Simulation summary

Formula & Space group & Case & Method & Remark & Result & experiment \\
\hline
ScAgV2O7 & C2 & neutral oxygen vacancy (Vac_O) (site 1 of 4), 33-atom host supercell & DD-PBE0 & - & calculated max. energy gap near E_F 3.522 eV; calculated energy of the lowest unoccupied state relative to the highest occupied state 3.522 eV & - \\
PbCd3SeTe3 & Pmm2 & - & HSE06 hybrid DFT & - & calculated max. energy gap near E_F 1.701 eV; calculated energy of the lowest unoccupied state relative to the highest occupied state 1.701 eV & - \\
velikite (Cu2HgSnS4) & - & lead replacing copper (Pb_Cu), on 1 of 8 sublattice sites & GAM & - & calculated max. energy gap near E_F 0.242 eV; calculated energy of the lowest unoccupied state relative to the highest occupied state 0.000 eV & undoped Cu2HgSnS4 (I-42m): band gap = 0.83 eV (powder, UV/Vis/NIR diffuse reflectance) \\
W3MoSe3Te5 & Cm & - & rVV10 & - & calculated max. energy gap near E_F 0.708 eV; calculated energy of the lowest unoccupied state relative to the highest occupied state 0.708 eV & - \\
MgCN2 & P63/mmc & - & optB86b-vdW & - & calculated max. energy gap near E_F 3.690 eV; calculated energy of the lowest unoccupied state relative to the highest occupied state 3.690 eV & - \\
RbAuCl4 & C2/c & selenium replacing chlorine (Se_Cl) (4-fold site), on 1 of 24 sublattice sites & HSE06 hybrid DFT & - & calculated max. energy gap near E_F 1.904 eV; calculated energy of the lowest unoccupied state relative to the highest occupied state 1.904 eV; total magnetization of the cell 1 Bohr magnetons; maximum atom-resolved spin moment 0.575 Bohr magnetons & undoped RbAuCl4 (layered ABX4 type, monoclinic, C2/c): optical gap = 2.37 eV (powder absorption spectroscopy) \\
ordered Mg2.5Zn0.5N2 & Pmmn & arsenic replacing nitrogen (As_N) (6-fold site), on 1 of 16 sublattice sites & DD-RSH-CAM & - & calculated max. energy gap near E_F 1.915 eV; calculated energy of the lowest unoccupied state relative to the highest occupied state 1.915 eV & - \\
InRhF6 & C2/m & neutral fluorine vacancy (V_F) (site 1 of 2), 32-atom host supercell & HSE06+D3(BJ) & - & calculated max. energy gap near E_F 2.888 eV; calculated energy of the lowest unoccupied state relative to the highest occupied state 2.888 eV; total magnetization of the cell 1 Bohr magnetons; maximum atom-resolved spin moment 0.681 Bohr magnetons & - \\
In2Ga5Sb7 & P1 & - & r2SCAN meta-GGA & - & calculated max. energy gap near E_F 0.271 eV; calculated energy of the lowest unoccupied state relative to the highest occupied state 0.271 eV & - \\
TlSnCl3 & R-3 & neutral thallium antisite on the tin site (Tl_Sn), 30-atom host supercell & HSE06 hybrid DFT & - & calculated max. energy gap near E_F 1.463 eV; calculated energy of the lowest unoccupied state relative to the highest occupied state 0.695 eV; total magnetization of the cell 0.999 Bohr magnetons; maximum atom-resolved spin moment 0.350 Bohr magnetons & - \\
Zn3S2Se & P3m1 & - & HSE06 hybrid DFT & - & calculated max. energy gap near E_F 2.748 eV; calculated energy of the lowest unoccupied state relative to the highest occupied state 2.748 eV & - \\
HfTiS2Se2 & P3m1 & tellurium replacing sulfur (Te_S) (site 2 of 4), on 1 of 12 sublattice sites & PBE0-1/3 & - & calculated max. energy gap near E_F 1.666 eV; calculated energy of the lowest unoccupied state relative to the highest occupied state 1.666 eV & - \\
BaSnO3 & P4/mmm & In substituting for Sn, under -3% of biaxial strain in the (001) plane, 25% In & PBEsol0 & doubtful: the k-mesh, or the interpolation on it, may be too coarse & calculated max. energy gap near E_F 3.659 eV & undoped BaSnO3 (perovskite, Pm-3m): band gap = 3.1 eV \\
PNF2 & Cmc21 & molybdenum replacing phosphorus (Mo_P), on 1 of 8 sublattice sites & TPSSh & - & calculated max. energy gap near E_F 2.231 eV; calculated energy of the lowest unoccupied state relative to the highest occupied state 1.677 eV; total magnetization of the cell 1 Bohr magnetons; maximum atom-resolved spin moment 0.775 Bohr magnetons & - \\
delafossite ScCuO2 & R-3m & Al substituting for Cu, 1 in 7 & DD-r2SCANH & - & calculated max. energy gap near E_F 2.093 eV; calculated energy of the lowest unoccupied state relative to the highest occupied state 2.093 eV & undoped ScCuO2 (3-layer polytype, R-3m): optical gap = 3.88 eV (powder, UV-vis absorption spectra) \\
HfTiGe2O8 & P2 & gallium replacing germanium (Ga_Ge) (site 1 of 2), on 1 of 8 sublattice sites & DFT-LDA & - & calculated max. energy gap near E_F 2.567 eV; calculated energy of the lowest unoccupied state relative to the highest occupied state 0.000 eV & - \\
M'-type YTaO4 & - & calcium replacing yttrium (Ca_Y), on 1 of 4 sublattice sites & HSE06 hybrid DFT & - & calculated max. energy gap near E_F 5.201 eV; calculated energy of the lowest unoccupied state relative to the highest occupied state 0.000 eV; total magnetization of the cell 1 Bohr magnetons; maximum atom-resolved spin moment 0.125 Bohr magnetons & YTaO4 (P2/c): optical gap = 5.1 eV (at an unstated temperature, from absorption and luminescence, on a powder) \\
HfMoO4 & I41/amd & chromium replacing molybdenum (Cr_Mo), on 1 of 4 sublattice sites & DFT (PBEsol) & doubtful & calculated max. energy gap near E_F 0.668 eV & - \\
TiVO3 & R-3 & - & SCAN+rVV10 & - & calculated max. energy gap near E_F 0.658 eV; calculated energy of the lowest unoccupied state relative to the highest occupied state 0.658 eV & - \\
beta-ZnP2 & P21/c & aluminum replacing phosphorus (Al_P) (site 3 of 4), on 1 of 16 sublattice sites & HSE06 hybrid DFT & - & calculated max. energy gap near E_F 0.423 eV; calculated energy of the lowest unoccupied state relative to the highest occupied state 0.423 eV & undoped ZnP2 (beta, monoclinic, P21/c): band gap = 1.6 eV (exciton optical spectroscopy) \\
Ga7AlP4As4 & R3m & - & HSE06 hybrid DFT & - & calculated max. energy gap near E_F 2.052 eV; calculated energy of the lowest unoccupied state relative to the highest occupied state 2.052 eV & - \\
epsilon-InSe & - & copper replacing indium (Cu_In) (site 2 of 2), on 1 of 16 sublattice sites & TASK & - & calculated max. energy gap near E_F 0.956 eV; calculated energy of the lowest unoccupied state relative to the highest occupied state 0.419 eV & undoped InSe (P-6m2): band gap = 1.31 eV (4 K, near-band-edge photoluminescence peak) \\
ordered Mg0.5Zn0.5S & Pmc21 & gallium replacing zinc (Ga_Zn), on 1 of 8 sublattice sites & HSE06 hybrid DFT & - & calculated max. energy gap near E_F 2.606 eV; calculated energy of the lowest unoccupied state relative to the highest occupied state 0.436 eV; total magnetization of the cell 0.999 Bohr magnetons; maximum atom-resolved spin moment 0.313 Bohr magnetons & - \\
Ga2SeS & R-3m & - & DD-r2SCANH & - & calculated max. energy gap near E_F 2.355 eV; calculated energy of the lowest unoccupied state relative to the highest occupied state 2.355 eV & - \\
Al2O3 & P21/c & phosphorus replacing oxygen (P_O) (site 1 of 3), 4.17% P substitution & GW (G0W0 from HSE06) & doubtful & calculated max. energy gap near E_F 2.286 eV & undoped Al2O3 (phase not stated): band gap = 8.8 eV (direct) \\
NaScIn2Cl6 & R3 & - & r2SCAN+rVV10 & doubtful & calculated max. energy gap near E_F 3.228 eV; calculated energy of the lowest unoccupied state relative to the highest occupied state 3.228 eV & - \\
Ag2V4O11 & P-1 & Ta substituting for V (site 2 of 2), 1 in 8 & HSE06 hybrid DFT & doubtful: the cells may differ in a second way, such as a distortion that only some of them made, so their differences needn't come from the stated change & calculated max. energy gap near E_F 2.755 eV; calculated energy of the lowest unoccupied state relative to the highest occupied state 2.755 eV & Ag2V4O11 (C2/m): band gap = 2.0 eV (nanostructure, diffuse reflectance) \\
ordered GaSe0.75S0.25 & P-6m2 & cadmium replacing gallium (Cd_Ga) (site 2 of 4), 12.5% Cd substitution & rVV10 & - & calculated max. energy gap near E_F 0.244 eV; calculated energy of the lowest unoccupied state relative to the highest occupied state 0.000 eV & - \\
InAlI4 & P21/m & - & HSE06 hybrid DFT & - & calculated max. energy gap near E_F 3.478 eV; calculated energy of the lowest unoccupied state relative to the highest occupied state 3.478 eV & - \\
Mg3Zn4S2Se5 & R3m & - & HSE06 hybrid DFT & - & calculated max. energy gap near E_F 2.596 eV; calculated energy of the lowest unoccupied state relative to the highest occupied state 2.596 eV & - \\
Sn3Pt2S10 & P-3m1 & neutral tin antisite on the platinum site (Sn_Pt), 45-atom host supercell & vdW-DF & - & calculated max. energy gap near E_F 0.731 eV; calculated energy of the lowest unoccupied state relative to the highest occupied state 0.731 eV & - \\
MgZn5S5Se & P3m1 & neutral sulfur vacancy (V_S) (site 3 of 5), 36-atom host supercell & r2SCAN meta-GGA & - & calculated max. energy gap near E_F 1.996 eV; calculated energy of the lowest unoccupied state relative to the highest occupied state 1.996 eV & - \\